Computed values

As measured, MgMoO4 (C2/m) has a band gap of 4.97 eV (single crystal, optical absorption edge).
Q: What does DSH give for wolframite-type magnesium molybdate (P2/c)?
A: The calculated largest eigenvalue gap in the neighborhood of the Fermi level is 5.211 eV and the calculated energy gap between occupied and unoccupied states is 5.211 eV.

Q: What does DFT-PBEsol give for a fluorine-on-oxygen substitution (FO) (site 4 of 5) in BaSrTa2O7 (Immm) (1/28 substitution) (remark: doubtful: the cell isn't fully relaxed)?
A: The calculated largest eigenvalue gap in the neighborhood of the Fermi level is 2.339 eV and the calculated energy gap between occupied and unoccupied states is 0.000 eV.

Q: What does HSE06+D3(BJ) give for a neutral barium vacancy (VBa) in BaP2O4H4 (Ccce) (44-atom supercell)?
A: The calculated largest eigenvalue gap in the neighborhood of the Fermi level is 6.056 eV and the calculated energy gap between occupied and unoccupied states is 0.030 eV.

Q: What does DFT-HSE06 give for AgGaSe2O8 (C2/m)?
A: The calculated largest eigenvalue gap in the neighborhood of the Fermi level is 3.208 eV and the calculated energy gap between occupied and unoccupied states is 3.208 eV.

In the lab, undoped Cd0.8Hg0.2Te (alloy, F-43m) shows a band gap of 1.05 eV (300 K, optical transmission).
Q: What does r2SCAN+D3(BJ) give for a neutral interstitial hydrogen atom (H_i) in ordered Cd0.8Hg0.2Te (Cm) (30-atom supercell)?
A: The calculated largest eigenvalue gap in the neighborhood of the Fermi level is 0.795 eV and the calculated energy gap between occupied and unoccupied states is 0.000 eV.

Q: What does DFT-r2SCAN give for In4Al3N7 (I-4m2)?
A: The calculated largest eigenvalue gap in the neighborhood of the Fermi level is 1.151 eV and the calculated energy gap between occupied and unoccupied states is 1.151 eV.

Task: estimate the HISS result for a neutral Zn vacancy in MgZn3Se4 (P-43m) (32-atom cell).
Answer: calculated largest eigenvalue gap in the neighborhood of the Fermi level 2.913 eV and calculated energy gap between occupied and unoccupied states 0.000 eV

Q: What does DFT-PBEsol give for a barium-on-yttrium substitution (BaY) in Y2C3N6 (R-3c) (1/8 substitution)?
A: The calculated largest eigenvalue gap in the neighborhood of the Fermi level is 3.713 eV and the calculated energy gap between occupied and unoccupied states is 0.035 eV.

Task: estimate the optB86b-vdW result for a cadmium-on-indium substitution (CdIn) (site 1 of 3) in YSc2In3N6 (Pmm2) (1/6 substitution).
Answer: calculated largest eigenvalue gap in the neighborhood of the Fermi level 1.158 eV and calculated energy gap between occupied and unoccupied states 0.000 eV

Measurements on LaCuOTe (P4/nmm) find a band gap of 2.4 eV (indirect).
Task: estimate the DD-RSH-CAM result for lanthanum copper oxytelluride (LaCuOTe) (P4/nmm).
Answer: calculated largest eigenvalue gap in the neighborhood of the Fermi level 2.678 eV and calculated energy gap between occupied and unoccupied states 2.678 eV

Q: What does DFT-r2SCAN give for CaGeP2O8 (C2/c)?
A: The calculated largest eigenvalue gap in the neighborhood of the Fermi level is 5.235 eV and the calculated energy gap between occupied and unoccupied states is 5.235 eV.

Task: estimate the DFT-HSE06 result for Ba substituting for Gd (site 2 of 2) in GdInO3 (P63cm) (1 in 6).
Answer: calculated largest eigenvalue gap in the neighborhood of the Fermi level 3.081 eV, calculated energy gap between occupied and unoccupied states 0.000 eV, net spin magnetic moment per cell 34 Bohr magnetons and maximum atom-resolved spin moment 6.843 Bohr magnetons

Q: What does B3LYP give for a neutral As-on-Al antisite (site 7 of 7) in Al7P4As2Sb (R3m) (56-atom cell)?
A: The calculated largest eigenvalue gap in the neighborhood of the Fermi level is 0.896 eV and the calculated energy gap between occupied and unoccupied states is 0.896 eV.

Q: What does GW (G₀W₀@r2SCAN) give for Cd4Sn5GeO16 (P-1)?
A: The calculated largest eigenvalue gap in the neighborhood of the Fermi level is 2.522 eV and the calculated energy gap between occupied and unoccupied states is 2.522 eV.

Q: What does HISS give for Ga3Al19In2Sb24 (P31m) (intermediate defect pair)?
A: The calculated largest eigenvalue gap in the neighborhood of the Fermi level is 1.375 eV and the calculated energy gap between occupied and unoccupied states is 1.375 eV.

Task: estimate the DSH result for KYIn2I6 (R3).
Answer: calculated largest eigenvalue gap in the neighborhood of the Fermi level 4.233 eV and calculated energy gap between occupied and unoccupied states 4.233 eV